DFT results

Crystal, Space group, Case, Theory, Result, expt.
Tl2SrPbI6, C2/m, -, r2SCAN, "a-axis length 15.33 angstrom; lattice parameter b 4.703 angstrom; c lattice constant 11.95 angstrom; density 5.648 g/cm^3; mean NN distance 3.296 angstrom; ∠(a, c) of the conventional cell 90.71 deg", -
thortveitite-type indium germanate, -, +2% axial strain in the [010] direction, PBEsol, a-axis length 6.612 angstrom; lattice parameter b 9.046 angstrom; c lattice constant 4.933 angstrom; density 5.611 g/cm^3; mean NN distance 1.826 angstrom; d_min(In–first shell) 2.133 angstrom, "In2Ge2O7 (C2/m): a = 6.647, b = 8.773, c = 4.918 Å (300 K, X-ray diffraction, on the paper's own axes)"
ZrSrN2, R-3m, -, PBE, a-axis length 3.387 angstrom; c lattice constant 17.80 angstrom; density 5.826 g/cm^3; mean NN distance 2.377 angstrom, "a = 3.373, c = 17.676 Å (powder X-ray diffraction)"
Li4Cl3Br, C2/m, +1.2% biaxial strain in the (010) plane, PBEsol, a-axis length 12.22 angstrom; lattice parameter b 3.622 angstrom; c lattice constant 6.397 angstrom; density 2.549 g/cm^3; mean NN distance 2.542 angstrom; d_min(Li–first shell) 2.516 angstrom, -